MnTcO3 in R3c, transition: Néel
functional: r2SCAN+U fit to orders, Monte Carlo
Néel temperature from energy mapping: 439 K

trigonal Eu2HClF2 in P-3m1
functional: r2SCAN+U, with Eu²⁺ and U = 5 eV
energy gap Eg including the 4f states at the r2SCAN+U level: 2.94 eV

monoclinic potassium tetrachloromanganate(II) in P2_1/m
functional: r2SCAN+U+rVV10
formation energy: -2.0 eV/atom

cubic lithium tetrathioantimonate in I-43m
functional: HSE06
calculated band gap: 3.0 eV

trigonal Li3NdSb2 in P-3m1
functional: r2SCAN+rVV10
calculated density: 5.09 g cm⁻³
signed distance to the hull of all other phases (positive above): -25 meV/atom
D(EF): 0.02 per eV per atom

cubic Tl2CuFeCl6 in Fm-3m
functional: r2SCAN+U+rVV10
max. atomic moment: 3.90 Bohr magnetons
saturation magnetic polarisation Js: 0.00 T
energy change from FM to the most stable non-FM ordering: -72 meV per magnetic atom

orthorhombic Pd3Ga in Cmcm
functional: PBE
shear modulus: 28 GPa
elastic modulus: 79 GPa

monoclinic MnVF8 in P2_1
functional: r2SCAN+U+rVV10
formation energy: -2.7 eV/atom

hexagonal Hf2Zr3Au3B in P6_3/mcm
functional: r2SCAN+rVV10
calculated density: 12.32 g cm⁻³
signed distance to the hull of all other phases (positive above): 16 meV/atom
cohesive energy Ec: 6.05 eV/atom
D(EF): 0.76 per eV per atom

monoclinic Ag2AuPS4 in C2
functional: r2SCAN+rVV10
average volume per atom: 21 Å³ per atom

triclinic Ag3F8 in P-1
functional: r2SCAN
average volume per atom: 15 Å³ per atom
experiment: Ag3F8 (P21/c): volume = 13.71 Å³/atom (diffraction)

hexagonal TaBeSi in P6_3/mmc
functional: r2SCAN
net spin moment: 0.0 μ_B/atom

hexagonal NaHg2O2I in P6_222
functional: PBE
average volume per atom: 23 Å³ per atom
experiment: volume = 21.50 Å³/atom (diffraction)

Cu3VO4 in I-42m
functional: a fit to the RPA's screening (on r2SCAN's bands)
screening wave vector: 1.37 Å⁻¹

orthorhombic strontium imide in Pnma
functional: r2SCAN
calculated density: 4.05 g cm⁻³
signed distance to the hull of all other phases (positive above): 26 meV/atom
cohesive energy Ec: 3.77 eV/atom

NaBaVO4 in P3m1
functional: r2SCAN
calculated density: 4.26 g cm⁻³
signed distance to the hull of all other phases (positive above): 20 meV/atom
cohesive energy Ec: 5.55 eV/atom